Calculated properties

At the r2SCAN+U level, rhombohedral NiMn$_2$MoO$_6$ (space group R3) (remark: the magnetic order is undecided) shows a largest atomic moment of 4.09 μB, a magnetisation of 0.85 T and a lead of parallel spins over the best other order of -23 meV per magnetic atom. According to PBE, Yb3S2F4 (space group I4/mmm) has a largest atomic moment of 0.55 μB, a magnetisation of 0.14 T, a size of the spin polarisation at Fermi level of 92 % and a lead of parallel spins over the best other order of 2 meV per magnetic atom. At the PBE level, rhombohedral Eu$_9$O$_8$Cl$_2$ (space group R$\bar{3}$m) shows a largest atomic moment of 6.61 μB, a magnetisation of 2.08 T, a size of the spin polarisation at Fermi level of 86 % and a lead of parallel spins over the best other order of 0.0 meV per magnetic atom. At the PBEsol level, trigonal CrBe$_4$Al (space group P3m1) shows a largest atomic moment of 1.74 μB, a magnetisation of 0.19 T and a size of the spin polarisation at Fermi level of 44 %. According to r2SCAN, tetragonal NaCa$_2$GdS$_4$ (space group I4/mmm) has a largest atomic moment of 6.96 μB, a magnetisation of 0.00 T and a lead of parallel spins over the best other order of -3 meV per magnetic atom. At the r2SCAN level, BaMgMnGe2 (space group I-4m2) shows a largest atomic moment of 4.12 μB, a magnetisation of 0.00 T, a size of the spin polarisation at Fermi level of 0.0 % and a lead of parallel spins over the best other order of -7 meV per magnetic atom. At the r2SCAN level, orthorhombic W$_3$MnB$_4$ (space group Pmm2) shows a largest atomic moment of 2.52 μB, a magnetisation of 0.39 T, a size of the spin polarisation at Fermi level of 10 % and a lead of parallel spins over the best other order of 7 meV per magnetic atom. At the r2SCAN level, rhombohedral Ni$_3$Fe$_2$Te$_2$O$_{12}$ (space group R3) shows a largest atomic moment of 3.87 μB, a magnetisation of 0.00 T and a lead of parallel spins over the best other order of -39 meV per magnetic atom. At the r2SCAN+rVV10 level, V2OI2 (space group I4/mmm) shows a largest atomic moment of 1.95 μB, a magnetisation of 0.00 T and a lead of parallel spins over the best other order of -347.5 meV per magnetic atom. At the r2SCAN level, tetragonal LaThAl$_2$ (space group I$\bar{4}$m2) (remark: the magnetic order is undecided) shows a largest atomic moment of 0.19 μB, a magnetisation of 0.00 T, a size of the spin polarisation at Fermi level of 0.0 % and a lead of parallel spins over the best other order of -1.2 meV per magnetic atom. According to r2SCAN, rhombohedral Rb$_3$Mo$_2$I$_9$ (space group R3m) has a largest atomic moment of 2.24 μB and a magnetisation of 0.00 T. At the r2SCAN+U level, monoclinic Na$_2$NiTcO$_4$ (space group P2/c) shows a largest atomic moment of 1.68 μB, a magnetisation of 0.00 T and a lead of parallel spins over the best other order of -30 meV per magnetic atom. At the r2SCAN+U+rVV10 level, Cr(OH)F2·H2O (space group P21) shows a largest atomic moment of 2.41 μB, a magnetisation of 0.00 T and a lead of parallel spins over the best other order of -20 meV per magnetic atom. According to r2SCAN+rVV10, tetragonal MnBe$_5$P$_4$ (space group I$\bar{4}$) has a largest atomic moment of 3.50 μB, a magnetisation of 0.00 T and a lead of parallel spins over the best other order of -100 meV per magnetic atom. According to r2SCAN, monoclinic CuMg$_2$Mn$_3$O$_8$ (space group C2/m) has a largest atomic moment of 3.23 μB, a magnetisation of 0.00 T and a lead of parallel spins over the best other order of -1 meV per magnetic atom. According to PBE, tetragonal Co$_3$Ru$_6$Ga$_7$ (space group P4/mmm) has a largest atomic moment of 1.89 μB, a magnetisation of 0.00 T, a size of the spin polarisation at Fermi level of 0.0 % and a lead of parallel spins over the best other order of -2 meV per magnetic atom. According to r2SCAN, Li10Mn8Ni9Ge9 (space group I-4m2) has a largest atomic moment of 3.75 μB, a magnetisation of 0.83 T, a size of the spin polarisation at Fermi level of 31 % and a lead of parallel spins over the best other order of 76 meV per magnetic atom. As measured, CoAl0.5Fe1.5O4 (alloy, spinel, Fd-3m) has an ordered moment of 3.81 μB (for Fe, 295 K, octahedral B site, neutron diffraction). At the PBE+U level, Co2Fe3AlO8 (space group R3m) shows a largest atomic moment of 3.88 μB, a magnetisation of 1.16 T and a lead of parallel spins over the best other order of -79 meV per magnetic atom. At the r2SCAN+U level, CrRuO4 (space group Cmmm) shows a largest atomic moment of 2.11 μB, a magnetisation of 0.03 T and a size of the spin polarisation at Fermi level of 57 %. According to r2SCAN+rVV10, Rb3VCl5 (space group P21/m) has a largest atomic moment of 2.30 μB, a magnetisation of 0.00 T and a lead of parallel spins over the best other order of -240 meV per magnetic atom. According to r2SCAN, U2RuN2 (space group I4/mmm) has a largest atomic moment of 1.57 μB, a magnetisation of 0.59 T and a size of the spin polarisation at Fermi level of 80 %. At the r2SCAN level, monoclinic NaFe$_2$O$_2$N (space group P2$_1$) shows a largest atomic moment of 3.40 μB, a magnetisation of 0.00 T and a lead of parallel spins over the best other order of -618 meV per magnetic atom. At the r2SCAN level, triclinic Fe$_4$GeN$_5$ (space group P1) shows a largest atomic moment of 3.32 μB, a magnetisation of 0.41 T and a size of the spin polarisation at Fermi level of 98 %. Measurements on CeCo4B (P6/mmm) find a saturation moment per atom of 0.183 μB (CeCo4B type). According to r2SCAN, CeCo4B (space group P6/mmm) has a largest atomic moment of 1.90 μB, a magnetisation of 0.51 T and a size of the spin polarisation at Fermi level of 58 %. At the PBE level, monoclinic manganese(II) metaphosphate (space group C2) shows a largest atomic moment of 3.94 μB and a lead of parallel spins over the best other order of -6.3 meV per magnetic atom. At the r2SCAN level, Zr2Co3Ni (space group R-3m) shows a largest atomic moment of 1.55 μB, a magnetisation of 0.46 T, a size of the spin polarisation at Fermi level of 4 % and a lead of parallel spins over the best other order of 5 meV per magnetic atom. According to PBE, orthorhombic MnFeCo (space group Pnma) has a largest atomic moment of 2.58 μB, a magnetisation of 2.19 T, a size of the spin polarisation at Fermi level of 55 % and a lead of parallel spins over the best other order of 2 meV per magnetic atom. At the r2SCAN level, orthorhombic CoFe$_2$Se$_4$ (space group Pban) shows a largest atomic moment of 3.30 μB and a magnetisation of 0.20 T. According to r2SCAN+rVV10, tetragonal rubidium tetrachlorocuprate (space group I4/mmm) (remark: the magnetic order is undecided) has a largest atomic moment of 0.58 μB, a magnetisation of 0.00 T, a size of the spin polarisation at Fermi level of 0.0 % and a lead of parallel spins over the best other order of 0.0 meV per magnetic atom. According to r2SCAN, GdPdAs (space group R3m) (remark: the magnetic order is undecided) has a largest atomic moment of 7.04 μB, a magnetisation of 0.43 T, a size of the spin polarisation at Fermi level of 70 % and a lead of parallel spins over the best other order of -3 meV per magnetic atom. In the lab, MnSn(BO3)2 (R-3) shows a saturation moment per atom of 0.502 μB (powder, in a saturating field, 1.8 K, saturation magnetization in fields up to 14 T). According to PBE+U, tusionite (MnSn(BO$_3$)$_2$) has a largest atomic moment of 4.34 μB, a magnetisation of 0.00 T and a lead of parallel spins over the best other order of -1 meV per magnetic atom. At the r2SCAN+rVV10 level, tetragonal CuMnSe$_2$ (space group I$\bar{4}$2d) shows a largest atomic moment of 4.03 μB, a magnetisation of 0.53 T, a size of the spin polarisation at Fermi level of 100 % and a lead of parallel spins over the best other order of 81 meV per magnetic atom.